crystal  space group  system  method  result  lab value
NaCl-type SSn  -  -  DFT (r2SCAN)  V/N 25 Å3/atom  volume 24.39 Å³/atom (diffraction)
O3RuSr  P21/m  T/K = 600  DFT (r2SCAN)  median velocity of phonons carrying heat along the best-conducting direction 2.6 km/s; median lifetime of heat-carrying phonons along the direction of highest thermal conductivity 2.5 ps  -
InBr3  C2/m  at 300 K  r2SCAN+rVV10  median velocity of phonons carrying heat along the best-conducting direction 1.2 km/s; median lifetime of heat-carrying phonons along the direction of highest thermal conductivity 11 ps  -
GaN2Zr3  P63/mmc  -  DFT (r2SCAN)  ρ_a(300 K) 67 μΩ cm; resistivity parallel to c at 300 K 69 μΩ cm  -